Simulation summary

At the r2SCAN level, Pt<sub>4</sub>InSn (No. 26) shows a volume of 16.9 A^3/atom.
At the r2SCAN level, ScCoNi<sub>2</sub>Be<sub>2</sub> (No. 65) shows a volume of 11.5 A^3/atom.
According to r2SCAN, ZnS (zinc(II) sulfide) (No. 55) has a volume of 19.8 A^3/atom. Experimentally, ZnS (16-layer polytype, P63mc) has a volume of 19.78 Å³/atom (diffraction).
According to r2SCAN, HfTi2W (F-43m) has a volume of 17.8 A^3/atom.
At the r²SCAN+rVV10 level, Cd<sub>28</sub>O<sub>5</sub>S<sub>23</sub> (No. 115) shows a volume of 23.0 A^3/atom.
At the r²SCAN+rVV10 level, InGaTeO6 (P321) shows a volume of 11.2 A^3/atom.
At the r2SCAN level, Th2Ti2Cu2O (I4/mmm) shows a volume of 18.3 A^3/atom.
According to r2SCAN, ZnGaTiN3 (Cc) has a volume of 11.8 A^3/atom.
At the r2SCAN level, MgMoN2 (P63/mmc) shows a volume of 9.6 A^3/atom. When it is measured, the volume is 9.68 Å³/atom (298 K, diffraction).
According to r2SCAN, Fe<sub>8</sub>Co<sub>5</sub>B<sub>2</sub> (No. 141) has a volume of 10.6 A^3/atom.
At the r2SCAN level, BeSnN2 (Pna21) shows a volume of 11.0 A^3/atom.
According to PBEsol, Hf<sub>2</sub>PtBe<sub>3</sub> (No. 194) has a volume of 13.5 A^3/atom.
At the r2SCAN level, Li<sub>4</sub>TeO<sub>5</sub> (No. 87) shows a volume of 9.2 A^3/atom. As measured, Li4TeO5 (P-1) has a volume of 9.12 Å³/atom (diffraction).
According to r2SCAN, Ti<sub>2</sub>Fe (No. 140) has a volume of 15.5 A^3/atom.
At the r2SCAN level, Hf<sub>3</sub>TaO (No. 221) shows a volume of 17.5 A^3/atom.
At the r2SCAN level, CaCdHf<sub>2</sub>O<sub>6</sub> (No. 148) shows a volume of 13.3 A^3/atom.
According to r2SCAN, Ta<sub>3</sub>Re<sub>3</sub>Co<sub>2</sub>B (No. 189) has a volume of 13.7 A^3/atom.
According to r2SCAN, HfZrO4 (P-1) has a volume of 11.7 A^3/atom.
At the r2SCAN level, Sc<sub>3</sub>MgO (No. 221) shows a volume of 18.0 A^3/atom.
At the r2SCAN level, ScHfIrZn (No. 216) shows a volume of 17.5 A^3/atom.
According to r2SCAN, PbSb<sub>2</sub>O<sub>6</sub> (lead metaantimonate) (No. 162) has a volume of 14.7 A^3/atom. In the lab, it shows a volume of 14.49 Å³/atom (diffraction).
At the r2SCAN level, Ti<sub>4</sub>W<sub>2</sub>O (No. 227) shows a volume of 14.5 A^3/atom.
At the r²SCAN+rVV10 level, Cd<sub>2</sub>TeF<sub>2</sub> (No. 164) shows a volume of 19.0 A^3/atom.
According to r2SCAN, Ti<sub>9</sub>Zn<sub>3</sub>Ga<sub>2</sub>C<sub>4</sub> (No. 187) has a volume of 14.0 A^3/atom.
According to r2SCAN, HfSi (hafnium monosilicide) (No. 141) has a volume of 16.9 A^3/atom. When HfSi (Pnma) is measured, the volume is 16.97 Å³/atom (diffraction).
According to r2SCAN, Fe<sub>2</sub>Co<sub>6</sub>H (No. 225) has a volume of 10.1 A^3/atom.
At the r2SCAN level, orthorhombic MgSiN2 (Pna21) shows a volume of 10.6 A^3/atom.
According to r2SCAN, W<sub>7</sub>ReC<sub>8</sub> (No. 187) has a volume of 10.3 A^3/atom.
According to r2SCAN, WC-type zirconium monotelluride has a volume of 24.3 A^3/atom. In the lab, it shows a volume of 23.68 Å³/atom (diffraction).
At the PBEsol level, Ti<sub>2</sub>Ni<sub>8</sub>IrPtAl<sub>4</sub> (No. 123) shows a volume of 12.0 A^3/atom.
According to r2SCAN, α-zirconium monosilicide (No. 62) has a volume of 17.7 A^3/atom. Experimentally, it has a volume of 17.41 Å³/atom (diffraction).
According to r2SCAN, HfTaC<sub>2</sub> (No. 166) has a volume of 11.7 A^3/atom.